Calculated properties

We ran PBEsol on ZnMgO2 in C2/m, No. 12 and found that its lattice constant a is 9.951 Å, its lattice constant b is 3.002 Å, its lattice constant c is 5.183 Å, its density is 5.301 g/cm³, its mean distance to the nearest neighbour is 2.108 Å and its β of the conventional cell is 99.99 °.

We ran SevenNet-0 (machine-learned potential) on ZnGe2SnO5 in P3m1 (remark: doubtful: it includes the strain energy of another functional's geometry) and found that its formation energy is -1.2 eV per atom.

In the lab, unstrained Cs2SiP2 (Ibam) shows a volume of 32.66 Å³/atom (diffraction). When Cs2SiP2 in Ibam (-1% uniaxial strain along [010]) is calculated with PBEsol, the volume is 32 Å³ per atom.

We ran PET-OMat-S (machine-learned potential) on PbBi2La in P4/mmm, No. 123 and found that its elastic constant C44 is 25.99 GPa, its Poisson's ratio (Hill average) is 0.350, its longitudinal speed of sound in a polycrystal is 2.667 km/s, its transverse speed of sound in a polycrystal is 1.281 km/s and its elastic Debye temperature is 135.8 K.

We ran SevenNet-0 (machine-learned potential) on gallium arsenide ([110] axis strained uniaxially by +2%) and found that its energy relative to the unstrained cell is 2.086 meV/atom and its uniaxial stress, positive in tension is 1.404 GPa.

We ran r2SCAN on Ge6Sn2Se7Te in Pm, No. 6 and found that its formation energy is -0.2 eV per atom.

We ran PBEsol on Ca2Mn2N in P4/mmm (+1% biaxial strain in the (001) plane, other dimensions held) and found that its magnetic moment is 0.0 μB per atom.

When w-BN in P63mc (-2.4% biaxial strain in the (0001) plane) is calculated with revPBE+D3, the lowest optical phonon at the zone centre (negative if imaginary) is 486.3 cm⁻¹.

When TiMoS3Te in P3m1, No. 156 is calculated with PBE+D3(BJ), the density of states within about 0.2 eV of the Fermi level is 0.626 states/eV per atom and the largest spin moment on one atom is 0.154 μB.

Experiment gives NbN (phase not stated) a formation enthalpy of -56.2 kcal/mol (298 K). We ran r2SCAN on NbN in Fm-3m and found that its formation energy is -1.1 eV per atom.

When Na3Cl2I in P-6m2, No. 187 is calculated with HSE06@PBE, the calculated smallest direct gap is 3.513 eV.

In the lab, AgInS2 (I-42d) shows a = 5.828, c = 11.19 Å (chalcopyrite, L.T., 298 K) and a density of 5 g/cm³ (chalcopyrite, X-ray). We ran PBEsol on chalcopyrite AgInS2 in I-42d and found that its lattice constant a is 5.800 Å, its lattice constant c is 11.33 Å, its density is 4.999 g/cm³, its mean distance to the nearest neighbour is 2.484 Å, its shortest distance from S to its first shell of neighbours is 2.476 Å and its longest distance from S to its first shell of neighbours is 2.509 Å.

We ran PET-OMAD-S (machine-learned potential) on Ti3TaSi4 in Pmmm, No. 47 (remark: without LO-TO splitting) and found that its highest zone-center phonon is 394 cm⁻¹.

We ran PBE+D3(BJ) on MoWSeTe3 in P3m1, No. 156 and found that its calculated band gap is 0.5 eV.

We ran PBE+U on Bi4Cr3SrO12 in Im-3, No. 204 and found that its largest spin moment on one atom is 3.610 μB.

We ran PBE+U on ZrHfSr2O6 in P4/m, No. 83 (cell parameters taken from Sr2HfTiO6) and found that its hole mass (harmonic mean over directions) is 1.211 m_e.